Simulation summary

Task: estimate the r2SCAN+SOC result for cubic titanium(IV) oxide (Fm3̄m).
Answer: calculated minimum direct band gap 2.166 eV
Measurements on TiO2 (anatase, I41/amd) find a smallest direct gap of 3.5 eV.

Q: What does PBEsol give for In2O3 (C2/m) (remark: doubtful: it relaxed to a cell whose proportions differ from the given one's by over 8%)?
A: The calculated minimum direct band gap is 0.670 eV.
In experiments on In2O3 (Ia-3), the band gap is 2.7 eV.

Q: What does PBEsol give for Zn₄MgS₄Se (R3m) (uniaxial strain ε = +1.5% along [0001]) (remark: doubtful: the cell isn't fully relaxed)?
A: The calculated minimum direct band gap is 1.360 eV.

Task: estimate the HSE06@PBE result for ordered Cd₀.₅Zn₀.₅Se (P3m1).
Answer: calculated minimum direct band gap 1.466 eV
In the lab, Cd0.5Zn0.5Se (alloy, F-43m) shows a band gap of 2.1 eV (experimental value quoted from Adachi's 2009 compilation).

Task: estimate the B3LYP result for Ti₂ZrSr₃O₉ (P3̄m1).
Answer: calculated minimum direct band gap 4.280 eV

Q: What does GW (G0W0 from PBE) give for ordered In₀.₅Ga₀.₅N (R3m)?
A: The calculated minimum direct band gap is 0.806 eV.
As measured, In0.5Ga0.5N (alloy, wurtzite, P63mc) has a band gap of 1.75 eV (film, 295 K, optical absorption).

Task: estimate the HSE06+D3(BJ) result for AgRbS (P4/nmm) (same cell size and shape as RbNaS).
Answer: calculated minimum direct band gap 1.695 eV

Q: What does HSE06@PBE give for ordered WS₁.₂₅Te₀.₇₅ (Pm) (4 GPa) (remark: doubtful: the step to a band edge, which was taken from another method's bands, may not hold here)?
A: The calculated minimum direct band gap is 1.122 eV.

Q: What does PBE give for Ge₅Si₇ (Cm) (ε_biax = +1% in the (001) plane, all other strains zero)?
A: The calculated minimum direct band gap is 0.753 eV.

Task: estimate the r2SCAN result for Ba3ZrTi2O9 (Pmm2).
Answer: calculated minimum direct band gap 2.979 eV

Q: What does HSE06@PBE give for BiInO3 (Pnma)?
A: The calculated minimum direct band gap is 3.576 eV.

Task: estimate the PBE result for ordered Hf₀.₇₅Zr₀.₂₅O₂ (Pmm2) (biaxially strained by -0.8% in the (100) plane).
Answer: calculated minimum direct band gap 4.449 eV

Q: What does r2SCANh give for TiLa₂O₅ (Pnma) (uniaxial strain ε = +1.6% along [100])?
A: The calculated minimum direct band gap is 4.876 eV.

Q: What does HSE06+D3(BJ) give for Be₂HgCdSe₄ (P3m1) (same cell size and shape as CdHgBe₂S₄)?
A: The calculated minimum direct band gap is 1.855 eV.

Q: What does PBEsol give for layered hexagonal aluminium nitride (P6₃/mmc) (initial structure: P63/mmc)?
A: The calculated minimum direct band gap is 3.323 eV.
Experiment gives AlN (F-43m) a smallest direct gap of 5.93 eV (film, spectroscopic ellipsometry).

Q: What does HSE06@PBE give for HfZrSSe3 (P3m1)?
A: The calculated minimum direct band gap is 1.977 eV.